Experiment gives Ba2ZnN2 (I4/mmm) a volume of 22.51 Å³/atom (diffraction). Within PBEsol, Ba2ZnN2 (space group I4/mmm) is found to have a volume of 22 Å³ per atom. TlTi5S8 (space group C2/m) (-2.4% biaxial strain in the (001) plane) was studied in GFN1-xTB (tight binding), where its volume equals 17 Å³ per atom. Within EAM (force field), TaCoAl (space group Cmmm) (remark: doubtful: it relaxed to a cell whose proportions differ from the given one's by over 8%) is found to have a volume of 15 Å³ per atom. In the lab, unstrained Cs2LiVO4 (Cmc21) shows a volume of 19.02 Å³/atom (diffraction). Cs2LiVO4 (space group Cmc21) (+1% biaxial strain in the (001) plane) was studied in SevenNet-l3i5 (machine-learned potential), where its volume equals 20 Å³ per atom. NaCrP2S7 (space group C2) (+2.4% biaxial strain in the (001) plane) was studied in PET-OMat-S (machine-learned potential), where its volume equals 26 Å³ per atom. ZrWNi (space group Imma) (spins alternating (010) planes) was studied in PBE, where its volume equals 16 Å³ per atom. Within SevenNet-l3i5 (machine-learned potential), AsZrN2Cl (space group I-4m2) is found to have a volume of 17 Å³ per atom. Within PET-OMat-S (machine-learned potential), Pd2Ni2GeSi3 (space group Pm) is found to have a volume of 14 Å³ per atom. Within PBE, BaSrTi2O6 (space group Fm-3m) (+1% biaxial strain in the (110) plane) is found to have a volume of 13 Å³ per atom. InGaAl2O6 (space group Cm) was studied in PBEsol, where its volume equals 11 Å³ per atom. ZnN2O6 (space group Pa-3) was studied in PET-MAD-S 1.6+D3(BJ) (machine-learned potential), where its volume equals 11 Å³ per atom. Within PBE, Tl2InGaSe4 (space group I-42m) is found to have a volume of 29 Å³ per atom. Measurements on unstrained GaN (P63mc) find a volume of 11.52 Å³/atom (diffraction). Within PBEsol, wurtzite GaN (space group P63mc) (+1.5% biaxial strain in the (11-20) plane) is found to have a volume of 12 Å³ per atom. NiAgIn3 (space group P3m1) (+0.5% biaxial strain in the (10-10) plane) was studied in PBE, where its volume equals 21 Å³ per atom. In the lab, Ba2LaNbO6 (C2/m) shows a volume of 15.61 Å³/atom (300 K, diffraction). Within SevenNet-0 (machine-learned potential), Ba2LaNbO6 (space group C2/m) is found to have a volume of 17 Å³ per atom. Bi2O2Te (space group R3m) was studied in rev-vdW-DF2, where its volume equals 22 Å³ per atom. Within PET-MAD-S 1.6 (machine-learned potential), InSn4 (space group Ccce) is found to have a volume of 29 Å³ per atom. WMoS3Se (space group P3m1) was studied in GFN1-xTB (tight binding), where its volume equals 18 Å³ per atom. Within PBE, W2MoGeSi5 (space group Cm) (-2% uniaxial strain along [010]) is found to have a volume of 14 Å³ per atom. When GeO2 (P3221) is measured, the volume is 13.54 Å³/atom (298 K, diffraction). α-quartz GeO2 (space group P3221) was studied in rigid-ion Morse (force field), where its volume equals 17 Å³ per atom. Measurements on Au (Fm-3m) find a volume of 16.96 Å³/atom (diffraction). Within RPBE, Au (space group I4/mmm) (remark: doubtful: it relaxed to a cell whose proportions differ from the given one's by over 8%) is found to have a volume of 19 Å³ per atom. Within PBE+D3(BJ), W2Mo2Se3Te5 (space group Pm) (+0.5% uniaxial strain along [010]) is found to have a volume of 23 Å³ per atom. Within PBEsol, Ba2SrTi3O9 (space group Cmmm) (at 20 GPa) is found to have a volume of 11 Å³ per atom. Experimentally, PbSe (Fm-3m) has a volume of 28.45 Å³/atom (120 K, diffraction). PbSe (space group Pm-3m) was studied in GFN1-xTB (tight binding), where its volume equals 23 Å³ per atom.